Q: What does BEEF-vdW give for the thorium zinc gallium silicide Th8Zn5Ga3Si10 [#156] (compare: mixture)?
A: The formation energy in BEEF-vdW is -0.528 eV per atom, the spread of the formation energy over BEEF-vdW's ensemble is 0.101 eV per atom, the spread of the energy above the mixture of its competing phases is 10 meV per atom and the share of the ensemble in which it lies below the mixture of its competing phases is 0.00 %.

Task: estimate the BEEF-vdW result for Ca15 Ge9 O32 [#1] (compare: mixture).
Answer: formation energy in BEEF-vdW -2.545 eV per atom, spread of the formation energy over BEEF-vdW's ensemble 0.244 eV per atom, spread of the energy above the mixture of its competing phases 6 meV per atom and share of the ensemble in which it lies below the mixture of its competing phases 1 %

Task: estimate the BEEF-vdW result for Pt3Cd7 intermetallic [#44] (compare: mixture).
Answer: formation energy in BEEF-vdW -0.244 eV per atom, spread of the formation energy over BEEF-vdW's ensemble 0.075 eV per atom, spread of the energy above the mixture of its competing phases 18 meV per atom and share of the ensemble in which it lies below the mixture of its competing phases 1 %

Q: What does BEEF-vdW give for SrCaZr10Bi2N5 [Imm2] (compare: mixture)?
A: The formation energy in BEEF-vdW is -1.075 eV per atom, the spread of the formation energy over BEEF-vdW's ensemble is 0.155 eV per atom, the spread of the energy above the mixture of its competing phases is 9 meV per atom and the share of the ensemble in which it lies below the mixture of its competing phases is 0.00 %.

Task: estimate the BEEF-vdW result for the iron cobalt aluminum germanide FeCoAlGe [#216] (compare: mixture).
Answer: formation energy in BEEF-vdW -0.229 eV per atom, spread of the formation energy over BEEF-vdW's ensemble 0.097 eV per atom, spread of the energy above the mixture of its competing phases 69 meV per atom and share of the ensemble in which it lies below the mixture of its competing phases 11 %

Task: estimate the BEEF-vdW result for NiRh3 [Cmcm] (compare: elements).
Answer: formation energy in BEEF-vdW 0.072 eV per atom and spread of the formation energy over BEEF-vdW's ensemble 0.011 eV per atom

As measured, PdIn (Pm-3m) has a formation enthalpy of -122.8 kJ/mol (powder, 320 K, liquid-tin solution calorimetry).
Q: What does BEEF-vdW give for CsCl-type PdIn (compare: mixture)?
A: The formation energy in BEEF-vdW is -0.481 eV per atom, the spread of the formation energy over BEEF-vdW's ensemble is 0.087 eV per atom, the spread of the energy above the mixture of its competing phases is 34 meV per atom and the share of the ensemble in which it lies below the mixture of its competing phases is 60 %.

Task: estimate the BEEF-vdW result for the zirconium aluminum nitride Zr2AlN [#194] (compare: mixture).
Answer: formation energy in BEEF-vdW -1.056 eV per atom, spread of the formation energy over BEEF-vdW's ensemble 0.131 eV per atom, spread of the energy above the mixture of its competing phases 30 meV per atom and share of the ensemble in which it lies below the mixture of its competing phases 11 %

Task: estimate the BEEF-vdW result for ThBi2 [Pnma] (compare: structure).
Answer: formation energy in BEEF-vdW -0.483 eV per atom, spread of the formation energy over BEEF-vdW's ensemble 0.143 eV per atom, spread of the energy above the lower structure in its try's report 7 meV per atom and share of the ensemble in which it lies below the lower structure in its try's report 44 %

Task: estimate the BEEF-vdW result for TaMoSi2N5 [P-6m2] (compare: mixture).
Answer: formation energy in BEEF-vdW -0.850 eV per atom, spread of the formation energy over BEEF-vdW's ensemble 0.162 eV per atom, spread of the energy above the mixture of its competing phases 5 meV per atom and share of the ensemble in which it lies below the mixture of its competing phases 0.00 %

Q: What does BEEF-vdW give for H1 Na3 O2 [#62] (compare: mixture)?
A: The formation energy in BEEF-vdW is -1.275 eV per atom, the spread of the formation energy over BEEF-vdW's ensemble is 0.193 eV per atom, the spread of the energy above the mixture of its competing phases is 11 meV per atom and the share of the ensemble in which it lies below the mixture of its competing phases is 1 %.

Q: What does BEEF-vdW give for the zirconium iron hydride Zr2FeH5 [#130] (compare: mixture)?
A: The formation energy in BEEF-vdW is -0.309 eV per atom, the spread of the formation energy over BEEF-vdW's ensemble is 0.080 eV per atom, the spread of the energy above the mixture of its competing phases is 20 meV per atom and the share of the ensemble in which it lies below the mixture of its competing phases is 1 %.

Q: What does BEEF-vdW give for As1 P1 Zr1 [#62] (compare: mixture)?
A: The formation energy in BEEF-vdW is -0.874 eV per atom, the spread of the formation energy over BEEF-vdW's ensemble is 0.154 eV per atom, the spread of the energy above the mixture of its competing phases is 62 meV per atom and the share of the ensemble in which it lies below the mixture of its competing phases is 20 %.

Q: What does BEEF-vdW give for the barium copper telluride BaCu2Te2 [#62] (compare: mixture)?
A: The formation energy in BEEF-vdW is -0.752 eV per atom, the spread of the formation energy over BEEF-vdW's ensemble is 0.103 eV per atom, the spread of the energy above the mixture of its competing phases is 38 meV per atom and the share of the ensemble in which it lies below the mixture of its competing phases is 22 %.

Q: What does BEEF-vdW give for the yttrium germanide Y4Ge3 [#220] (compare: mixture)?
A: The formation energy in BEEF-vdW is -0.872 eV per atom, the spread of the formation energy over BEEF-vdW's ensemble is 0.143 eV per atom, the spread of the energy above the mixture of its competing phases is 23 meV per atom and the share of the ensemble in which it lies below the mixture of its competing phases is 76 %.

Task: estimate the BEEF-vdW result for CePt8 intermetallic [#139] (compare: mixture).
Answer: formation energy in BEEF-vdW -0.423 eV per atom, spread of the formation energy over BEEF-vdW's ensemble 0.043 eV per atom, spread of the energy above the mixture of its competing phases 41 meV per atom and share of the ensemble in which it lies below the mixture of its competing phases 13 %

Task: estimate the BEEF-vdW result for N30 O5 Sc34 Sr1 [#87] (compare: mixture).
Answer: formation energy in BEEF-vdW -2.050 eV per atom, spread of the formation energy over BEEF-vdW's ensemble 0.264 eV per atom, spread of the energy above the mixture of its competing phases 3 meV per atom and share of the ensemble in which it lies below the mixture of its competing phases 0.00 %

Q: What does BEEF-vdW give for Sr23CePoTe7O48 [P-1] (compare: mixture)?
A: The formation energy in BEEF-vdW is -2.387 eV per atom, the spread of the formation energy over BEEF-vdW's ensemble is 0.259 eV per atom, the spread of the energy above the mixture of its competing phases is 5 meV per atom and the share of the ensemble in which it lies below the mixture of its competing phases is 1 %.

Task: estimate the BEEF-vdW result for Sc3B4Cl [P-6m2] (compare: mixture).
Answer: formation energy in BEEF-vdW -1.008 eV per atom, spread of the formation energy over BEEF-vdW's ensemble 0.075 eV per atom, spread of the energy above the mixture of its competing phases 29 meV per atom and share of the ensemble in which it lies below the mixture of its competing phases 11 %

Q: What does BEEF-vdW give for Ni20Sn3B6 [Fm-3m] (compare: mixture)?
A: The formation energy in BEEF-vdW is -0.240 eV per atom, the spread of the formation energy over BEEF-vdW's ensemble is 0.079 eV per atom, the spread of the energy above the mixture of its competing phases is 5 meV per atom and the share of the ensemble in which it lies below the mixture of its competing phases is 6 %.